First-principles data

compound, space group, case, method, result, experiment
cubic Laves phase lanthanum dialuminide, "Fd-3m, cubic", -, DFT-PBEsol, Hill-averaged Poisson ratio 0.226; polycrystalline longitudinal elastic wave velocity v_l 5.259 km s⁻¹; isotropic aggregate V_S 3.129 km s⁻¹; θ_D^el 369.0 K, "Debye temperature = 352 K (calorimetric, low-temperature heat capacity)"
rock-salt sodium chloride, -, -, DFT-PBEsol, Hill-averaged Poisson ratio 0.254; polycrystalline longitudinal elastic wave velocity v_l 4.588 km s⁻¹; isotropic aggregate V_S 2.634 km s⁻¹; θ_D^el 310.6 K, "Poisson's ratio = 0.256 (300 K, isotropic aggregate average, from elastic constants), longitudinal speed of sound = 4.6 km/s (halite), transverse speed of sound = 2.65 km/s (halite), Debye temperature = 320 K (calorimetric, limit T to 0 K)"
B3 zinc oxide, -, under 1.5 GPa, DFT-PBEsol, Hill-averaged Poisson ratio 0.387; polycrystalline longitudinal elastic wave velocity v_l 5.930 km s⁻¹; isotropic aggregate V_S 2.547 km s⁻¹; θ_D^el 377.8 K, "ZnO (P63mc) at ambient pressure: transverse speed of sound = 2.72 km/s; ZnO (hexagonal, point group 6mm, P63mc) at ambient pressure: longitudinal speed of sound = 6400 m/s, or 6.4 km/s (single crystal, extensional mode); ZnO (wurtzite, P63mc) at ambient pressure: Poisson's ratio = 0.356 (Voigt average from measured single-crystal stiffnesses), Debye temperature = 416 K (calorimetric, low-temperature limit)"
cubic boron arsenide, "F-43m, cubic", under 16 GPa, DFT-PBEsol, Hill-averaged Poisson ratio 0.209; polycrystalline longitudinal elastic wave velocity v_l 8.302 km s⁻¹; isotropic aggregate V_S 5.033 km s⁻¹; θ_D^el 716.7 K, "BAs (cubic, F-43m) at ambient pressure: Poisson's ratio = 0.22; BAs (zincblende, F-43m) at ambient pressure: Debye temperature = 800 K"
rock-salt potassium hydride, -, -, DFT-PBE, Hill-averaged Poisson ratio 0.199; polycrystalline longitudinal elastic wave velocity v_l 4.450 km s⁻¹; isotropic aggregate V_S 2.729 km s⁻¹; θ_D^el 316.6 K, -
cubic diamond (carbon), -, -, DFT-PBE, Hill-averaged Poisson ratio 0.071; calculated Vickers hardness (empirical relation) 78.56 GPa; polycrystalline longitudinal elastic wave velocity v_l 17.93 km s⁻¹; isotropic aggregate V_S 12.18 km s⁻¹; θ_D^el 2216 K, "Poisson's ratio = 0.07 (diamond, CVD), microindentation hardness = 8000 kgf/mm², or 78.45 GPa (diamond, 50 g load), longitudinal speed of sound = 18200 m/s (diamond, natural diamond), transverse speed of sound = 12.3 km/s (diamond, derived from measured elastic constants), Debye temperature = 2230 K (diamond, limit as T approaches 0 K)"
HfOs, "Pm-3m, cubic", -, rev-vdW-DF2, Hill-averaged Poisson ratio 0.270; polycrystalline longitudinal elastic wave velocity v_l 4.695 km s⁻¹; isotropic aggregate V_S 2.635 km s⁻¹; θ_D^el 339.3 K, -
barium hydride, "Fm-3m, cubic", -, DFT (LDA), Hill-averaged Poisson ratio 0.273; polycrystalline longitudinal elastic wave velocity v_l 3.810 km s⁻¹; isotropic aggregate V_S 2.128 km s⁻¹; θ_D^el 261.2 K, -
rock-salt zirconium nitride, "Fm-3m, cubic", -, DFT-PBEsol, Hill-averaged Poisson ratio 0.253; polycrystalline longitudinal elastic wave velocity v_l 8.069 km s⁻¹; isotropic aggregate V_S 4.638 km s⁻¹; θ_D^el 673.8 K, "Poisson's ratio = 0.25, Debye temperature = 515 K (B1, calorimetric, computed per mole of metal atoms only, low-temperature specific heat)"
rock-salt barium sulfide, -, (001) in-plane biaxial strain of -1%, DFT-PBEsol, Hill-averaged Poisson ratio 0.274; polycrystalline longitudinal elastic wave velocity v_l 4.375 km s⁻¹; isotropic aggregate V_S 2.441 km s⁻¹; θ_D^el 256.6 K, -
sodium iodide, "Fm-3m, cubic", -, DFT-PBE, Hill-averaged Poisson ratio 0.267; polycrystalline longitudinal elastic wave velocity v_l 2.715 km s⁻¹; isotropic aggregate V_S 1.530 km s⁻¹; θ_D^el 155.2 K, "Poisson's ratio = 0.28 (single crystal, 300 K, isotropic average of handbook single-crystal elastic constants), longitudinal speed of sound = 2.731 km/s (NaCl structure, polycrystal, derived from elastic constants and density, VRH average), transverse speed of sound = 1.518 km/s (NaCl structure, polycrystal, derived from elastic constants and density, VRH average), Debye temperature = 156.1 K (NaCl structure, from elastic constants)"
rubidium hexachloroplumbate, "Fm-3m, cubic", -, DFT-PBEsol, Hill-averaged Poisson ratio 0.286; polycrystalline longitudinal elastic wave velocity v_l 2.419 km s⁻¹; isotropic aggregate V_S 1.324 km s⁻¹; θ_D^el 142.4 K, -